compound & symmetry & case & theory & remark & result & observed \\
\hline
SrGaAl & P-6m2, hexagonal & - & DFT (PBEsol) & - & D(E) averaged from about 0.4 eV below to about 0.4 eV above EF 0.520 states/eV per atom & - \\
aluminum niobate & Cmmm, orthorhombic & oxygen-site arsenic (next to 1 Al and 2 Nb), sublattice concentration 1/16 & HSE03 & - & calculated HOMO-LUMO gap 0.965 eV; net μ_spin per cell 1 μ_B; maximum site-projected spin moment 0.408 μ_B & - \\
ordered HgSe₀.₇₅S₀.₂₅ & P-43m, cubic & - & AM05 & - & alloy formation enthalpy from the F-43m parent compounds HgSe and HgS 4.229 meV/atom & - \\
copper diselenide & Pnnm, orthorhombic & neutral copper-on-selenium antisite, periodic cell with 24 atoms & DFT (PBEsol) & - & mean outward relaxation of the nearest neighbours around the defect 0.043 angstrom; largest displacement of a host atom 0.231 angstrom & - \\
W₃Ag & Pm-3m, cubic & - & PET-OMat-S (machine-learned potential) & - & formation energy per atom 0.5 eV per atom & - \\
Fe₅Co₂ & Fmmm, orthorhombic & - & MACE-MPA-0 (machine-learned potential) & - & compression modulus 209 GPa & - \\
NiCuAl & I4mm, tetragonal & - & DFT (PBEsol) & - & mean atomic volume 12 A^3/atom & - \\
Cs₂AgAlCl₆ & Fm-3m, cubic & aluminum-site tin, sublattice concentration 1/4 & DFT (PBEsol) & doubtful & net μ_spin per cell 0.499 μ_B; maximum site-projected spin moment 0.085 μ_B & - \\
Sn₃SSe₅ & P31m, trigonal & - & DFT-LDA & - & calculated minimum direct energy gap 0.900 eV & Sn3SSe5 (alloy, P-3m1): optical gap 1.41 eV (300 K, piezoreflectance) \\
delafossite PdCoO₂(10-10) & R-3m, rhombohedral & slab thickness = 4.1 Å & DFT (PBE) & - & mean nearest-neighbour (NN) spacing 1.867 angstrom; film thickness t from the outermost nuclear positions 3.644 angstrom; separation of the closest pair of atoms 1.798 angstrom & - \\
ScZnInO₄ & R3m, rhombohedral & - & SevenNet-0 (machine-learned potential) & - & formation energy per atom -2.2 eV per atom & - \\
SnSeO4 & - & sheet & DFT (PBEsol) & - & mean nearest-neighbour (NN) spacing 1.748 angstrom; distance between the outermost atomic planes 5.430 angstrom; a 5.628 angstrom; cell length b 7.875 angstrom; average bond length from Se to its 4 closest atoms 1.674 angstrom & - \\
3R-NbSe2 & R3m & sheet, 4 layers & rev-vdW-DF2 & doubtful: the k-mesh, or the interpolation on it, may be too coarse & D(E) averaged from about 0.2 eV below to about 0.2 eV above EF 0.916 states/eV per atom & - \\
AlGaB2N4 & Amm2 & - & DFT (PBEsol) & - & compression modulus 267 GPa & - \\
In2GaAl2P5 & R3m & (11-20) surface, 6.0 Å film & DFT (PBEsol) & - & calculated energy gap 0.5 eV & - \\
WTi₅C₆(100) & C2/m, monoclinic & slab thickness = 6.4 Å & DFT (PBE) & doubtful & D(E) averaged from about 0.2 eV below to about 0.2 eV above EF 0.330 states/eV per atom & - \\
CdI2-type platinum diselenide & - & 2D sheet, thickness of 3 layers & vdW-DF-cx & doubtful & D(E) averaged from about 0.2 eV below to about 0.2 eV above EF 0.182 states/eV per atom & - \\
ZrSn3Se7S & Cm & - & DFT-LDA & - & mean atomic volume 24 A^3/atom & - \\
InGaNSb(11-20) & P3m1, trigonal & slab thickness = 3.9 Å & r2SCAN meta-GGA & - & valence band maximum below the vacuum level 5.1 eV & - \\
Ga4AlAs2PSb2 & Cm & - & DFT (PBE) & - & density ρ 4.772 g/cm^3; mean nearest-neighbour (NN) spacing 2.488 angstrom; a 13.80 angstrom; cell length b 4.161 angstrom; c-axis lattice parameter 10.18 angstrom; lattice angle β of the conventional cell 119.6 deg & - \\
IrCoSi2 & P21 & (100) surface, 9.2 Å film & r2SCAN meta-GGA & doubtful: it includes the strain energy of another functional's geometry & surface energy σ 2.3 J/m2 & - \\
MgCd5S3Se3 & P3m1 & neutral H interstitial, 36-atom cell & DFT (PBE) & doubtful: the moment doesn't fit the electron count, so bands are partly filled on this k-mesh & net μ_spin per cell 0.778 μ_B; maximum site-projected spin moment 0.122 μ_B & - \\
Ca3Rh4Sn13 & Pm-3n & Pb substituting for Sn (12-fold site), 1 in 26 & TPSS & doubtful: it includes the strain energy of another functional's geometry & energy of substitution 0.2 eV & - \\
Sn2SeTe & R-3m & (11-20) surface, 4.3 Å film & HSEsol & - & calculated minimum direct energy gap 1.598 eV & - \\